Simulation summary

| Formula | Space group | Theory | Result | experiment |
|---|---|---|---|---|
| GaSbTa2O8 | P2 | DD-r2SCANH | calculated E_g 3.60 eV | - |
| CeCoGe3 | Fmm2 | SOGGA11 | volume per atom 18.5 Å³ per atom | CeCoGe3 (I4mm): volume 18.34 Å³/atom (diffraction) |